Al substituting for V in scheelite-type ScVO4 [I41/a] (1 in 8) was studied in DFT-HSE06, where its theoretical widest gap in the density of states around EF equals 2.632 eV, its theoretical HOMO-LUMO energy gap ΔEHL equals 0.000 eV, its net spin magnetization integrated over the cell equals 2 μ_B and its largest single-site spin moment (m_max) equals 0.377 μ_B. In the lab, undoped ScVO4 (I41/amd) shows an optical gap of 3.49 eV (77 K, lowest band of the luminescence excitation spectrum).

Within DFT-r2SCAN, Ge substituting for P in RaCd2P2 [P-3m1] (1 in 12) (remark: doubtful: the moment doesn't fit the electron count, so bands are partly filled on this k-mesh) is found to have a net spin magnetization integrated over the cell of 0.555 μ_B and a largest single-site spin moment (m_max) of 0.101 μ_B.

A tantalum dopant on a tungsten site in WMoO4 [P-6m2, No. 187] (doped at 1 in 4, biaxially strained by +2% in the (0001) plane) was studied in DFT (LDA) (remark: doubtful: it includes the strain energy of another functional's geometry), where its substitution energy E_sub equals -1.74 eV.

The (0 0 1) facet of NaCl-type PuSb (t_film = 6.1 Å) was studied in DFT-HSE06, where its theoretical Eg equals 0.00 eV.

The (110) surface of HfNiGe [F-43m] (10.2 Å film) was studied in vdW-DF3-opt2, where its work function Φ equals 4.39 eV.

Within MACE-MPA-0+D3(BJ) (machine-learned potential), Cd2Hg4Se3S3 [P1, No. 1] is found to have an enthalpy of formation of -0.34 eV/atom.

Within DFT-r2SCAN, LuScNb2O8 [P2] is found to have a direction-averaged hole mass mh (harmonic mean) of 2.323 m₀.

Within MACE-MPA-0 (machine-learned potential), Co4Rh2Ni5 [P1, No. 1] is found to have an incompressibility of 215 GPa.